First-principles data

Co6Ge6Hf [P6/mmm, hexagonal] by r2SCAN → ħω_p 3.46 eV, r.m.s. Fermi speed 3.37 ×10⁵ m/s, product of electrical resistivity ρ and carrier mean free path λ 16.0 ×10⁻¹⁶ Ω m², minimum plasma frequency 2.23 eV, maximum plasma energy ħω_p 5.10 eV, resistivity × MFP along the best axis 7.94 ×10⁻¹⁶ Ω m²
AgSc6Zn5 [Cmmm, orthorhombic] by r2SCAN → stiffness coefficient c44 69.1 GPa, stiffness coefficient c55 69.6 GPa, stiffness coefficient c66 25.7 GPa
CuRhSnZr [F-43m, cubic] by r2SCAN → absorptive part of the interband relative permittivity at 3 eV 14, absorptive part of the interband relative permittivity at 5 eV 11
Pt2S4Sr [P21/m, monoclinic] by r2SCAN shifted to the HSE06 gap → zero-frequency electronic refractive index 2.85, clamped-ion dielectric permittivity ε(∞) 8.12, refractive index n (λ = 589 nm) 3.22, optical anisotropy Δn in the long-wavelength limit 0.207, Δn at 589 nm 0.386, absorption threshold for vertical transitions at α = 1 μm⁻¹ 2.31 eV
Mn2Na2Se6Ti [C2/m, monoclinic] by r2SCAN → conduction-band density-of-states effective mass 5.2 m_0, effective density of states for electrons at T = 300 K 3e+20 per cm³, energy distance to the next-lowest conduction band with the same spin orientation 0.16 eV, effective mass of holes 0.91 m_0, density of states effective mass of holes 3.1 m_0, effective density of states in the valence band at 300 K 1.4e+20 per cm³
CO2 [P42/mnm] by r2SCAN+rVV10 → V/N 13.5 Å³/atom; vs lab value: CO2 (Pa-3): volume = 14.82 Å³/atom (150 K, diffraction)
Cs3O8Os2Rb [P-3m1, trigonal] by r2SCAN → electric field gradient Vzz at Rb -4.25 ×10²¹ V/m², (Vxx − Vyy)/Vzz at the Rb site 0.01, Rb quadrupolar coupling magnitude 13.7 MHz, Rb NQR frequency ν_NQR (highest line) 6.86 MHz
K2CeAlSi4O12 [C2/c] by r2SCAN+U → hole effective mass along the b axis 33 m_0
Y3RhIn5 [P-62m] by r2SCAN → mean ε2 over 800–2500 nm (interband only, no Drude term) 26
Al6Ge5 [R-3c, rhombohedral] by r2SCAN → mean Al Bader volume 9.7 Å³, mean Ge Bader volume 32.6 Å³
Br4Cl2K2Pu [C2/m, monoclinic] by r2SCAN+rVV10 → V/N 32.2 Å³/atom
GaO5Ra3 [I4/mcm, tetragonal] by r2SCAN → calculated Eg (insulating spin channel) 4.54 eV
Ge2V2Y [I4/mmm, tetragonal] by r2SCAN → CIE L* 77, a* value 0.00, b* (CIELAB color) 5, chroma C* 5
Al2FeLi3O6 [C2/m, monoclinic] by r2SCAN+U → electron m* (∥ b) 5.6 m_0, electron effective mass along [100] 5.7 m_0
MnRh2Sc [Fm-3m, cubic] by r2SCAN → V/N 15.2 Å³/atom
Ba5O15ScTi4 [Cm, monoclinic] by r2SCAN → number of 2p electrons per oxygen atom in filled states 5.1, occupied O 2p band centre relative to EF -1.81 eV
Cl12Fe3Sr [R3c, rhombohedral] by r2SCAN+U+rVV10 → electronic DOS at the Fermi energy 0.57 per eV per atom
Ca2F7Sr [C2/m, monoclinic] by r2SCAN → hole mass along an axis tilted 27° from [10−1] 3.6 m_0, hole effective mass along [101] 26 m_0, hole effective mass along the b axis 43 m_0
Pt2Sr13 [P-1, triclinic] by r2SCAN (remark: metallic, and in good metals electrons carry most of the heat) → Pugh ratio (K/G) 1.65, compressional wave velocity 2.74 km s⁻¹, vt 1.59 km s⁻¹, average sound velocity 1.76 km s⁻¹, Debye temperature 143 K, minimum lattice thermal conductivity 0.24 W/(m·K)
CrS3Sm [Pnma, orthorhombic] by r2SCAN → formation energy from the elements -1.73 eV/atom
La2Pd3Sb [P63/mmc, hexagonal] by r2SCAN → electronic DOS at the Fermi energy 0.25 per eV per atom
N2PtTi3 [P63/mmc, hexagonal] by r2SCAN → reflectance at 450 nm 57 %, reflectance at 550 nm 57 %, reflectance at 633 nm 59 %, reflectance at 650 nm 61 %
AcK3Pm2Se6 [C2/m, monoclinic] by r2SCAN+rVV10 → shortest Pm–Se bond length 2.97 Å, shortest Ac–Se bond length 3.09 Å, shortest K–Se bond length 3.24 Å
Ce2MoN6Ta [P21/c, monoclinic] by r2SCAN → C_abs/V of a small sphere in water (400–700 nm) 14 μm²/μm³, C_abs/V of a small sphere in water (700–1350 nm) 4.4 μm²/μm³
Ag2GaSnS4 [I-4] by r2SCAN → V/N 24.0 Å³/atom
C14H9CuNO5 [P21, monoclinic] by r2SCAN+rVV10 → electric field gradient Vzz at N -4.62 ×10²¹ V/m², (Vxx − Vyy)/Vzz at the N site 0.12, N quadrupolar coupling magnitude 2.28 MHz, N NQR frequency ν_NQR (highest line) 1.78 MHz, electric field gradient Vzz at Cu -9.04 ×10²¹ V/m², (Vxx − Vyy)/Vzz at the Cu site 0.09
Ca2Rh3PdGa4 [P-4m2] by r2SCAN → mean atoms-in-molecules (AIM) charge on Ca 1.44 e, mean atoms-in-molecules (AIM) charge on Rh -1.06 e, mean atoms-in-molecules (AIM) charge on Pd -0.72 e, mean atoms-in-molecules (AIM) charge on Ga 0.25 e
MgNiGeO4 [Imma] by r2SCAN+U → shortest Ge–O bond length 1.85 Å, shortest Mg–O bond length 1.95 Å, shortest Ni–O bond length 2.04 Å
Pt4Si4Y3 [Immm, orthorhombic] by r2SCAN → absorptive part of the interband relative permittivity at 3 eV 7.0, absorptive part of the interband relative permittivity at 5 eV 8.7
Au4CsRb3 [R-3m, rhombohedral] by HSE06 → calculated band gap 0.55 eV
AsAuBa6 [P-31c, trigonal] by r2SCAN → total ms (with SOC) 0.22 μB per formula unit
NiPtZnAl [P4mm] by r2SCAN → width of the hyperbolic frequency range 0.00 eV, mean ε2 over 800–2500 nm (interband only, no Drude term) 27